First-principles data

| crystal | space group | system | functional | result | experimental value |
|---|---|---|---|---|---|
| Cu3 Sn1 | I4/mmm, tetragonal | - | HSE | density of states within about 0.2 eV of the Fermi level 0.182 states/eV per atom | - |
| In1 Sb1 Sn1 | P3m1, trigonal | +1.5% [0001] uniaxial strain, lateral dimensions fixed | rev-vdW-DF2 | density of states within about 0.2 eV of the Fermi level 0.406 states/eV per atom; mean Fermi velocity 8.256 10⁵ m/s; energy relative to the unstrained cell 1.032 meV/atom; uniaxial stress, positive in tension 0.668 GPa | - |
| epsilon1-Cu3Ge | Pmmn | +1% biaxial strain in the (010) plane | MS1 | density of states within about 0.2 eV of the Fermi level 0.274 states/eV per atom | - |
| Al2 Ga1 Ge1 La2 | P6̄m2, hexagonal | +1% equibiaxial strain in (0001) | rev-vdW-DF2 | density of states within about 0.2 eV of the Fermi level 0.419 states/eV per atom; energy relative to the unstrained cell 2.330 meV/atom; mean in-plane stress, positive in tension 1.511 GPa | - |
| WMoPt2 | Pmm2 | - | AM05 | density of states within about 0.2 eV of the Fermi level 0.721 states/eV per atom; mean Fermi velocity 3.665 10⁵ m/s | - |
| Fe2B | C2/m | - | HSE | density of states within about 0.2 eV of the Fermi level 0.300 states/eV per atom; spin polarisation near the Fermi level 1.97 %; largest spin moment on one atom 2.968 μB | Fe2B (tetragonal CuAl2-type, I4/mcm): ordered moment = 1.9 μB (for Fe) |
| In2 N1 Ti6 | P3̄m1, trigonal | - | DFT-LDA | density of states within about 0.2 eV of the Fermi level 1.273 states/eV per atom | - |
| Hf3 N4 Ti1 | I4/mmm, tetragonal | - | HSE | density of states within about 0.2 eV of the Fermi level 0.285 states/eV per atom | - |
| Al1 Co2 Mn1 | P4/mmm, tetragonal | - | HSE12s | density of states within about 0.2 eV of the Fermi level 0.294 states/eV per atom; spin polarisation near the Fermi level -15.77 %; largest spin moment on one atom 4.308 μB | - |
| fluorite-type AuIn₂ | - | uniaxial [111] strain of +0.8% | PBEsol+SOC | density of states within about 0.2 eV of the Fermi level 0.345 states/eV per atom; mean Fermi velocity 10.89 10⁵ m/s; energy relative to the unstrained cell 0.170 meV/atom; uniaxial stress, positive in tension 0.439 GPa | - |
| Mo2RuNi | Pmm2 | - | GGA-PBEsol | density of states within about 0.2 eV of the Fermi level 0.997 states/eV per atom; mean Fermi velocity 3.509 10⁵ m/s; shear modulus (Hill average) 108.7 GPa; Young's modulus (Hill average) 289.1 GPa; Drude plasma energy (mean over directions) 5.566 eV; resistivity times mean free path, ρλ (mean over directions) 6.848 10⁻¹⁶ Ω m² | - |
| Al3 Cu1 Rh1 | I4mm, tetragonal | - | optB88-vdW | density of states within about 0.2 eV of the Fermi level 0.336 states/eV per atom | - |
| B4 Sc1 Ta1 | Immm, orthorhombic | - | r²SCAN+SOC | density of states within about 0.2 eV of the Fermi level 0.119 states/eV per atom | - |
| Cu1 Ge1 Zr1 | I4/mmm, tetragonal | - | r²SCAN+SOC | density of states within about 0.2 eV of the Fermi level 0.286 states/eV per atom | - |
| hexagonal tungsten carbide | - | +2.25% shear deformation between [0001] and [112̄0] | vdW-DF3-opt2 | density of states within about 0.2 eV of the Fermi level 0.150 states/eV per atom; mean Fermi velocity 5.295 10⁵ m/s; energy relative to the unstrained cell 5.110 meV/atom; shear stress 6.949 GPa | - |
| Ag1 In1 Mg1 Sn1 | P3m1, trigonal | fixed MgPdInSn cell | SOGGA | density of states within about 0.2 eV of the Fermi level 0.289 states/eV per atom; mean Fermi velocity 9.182 10⁵ m/s | - |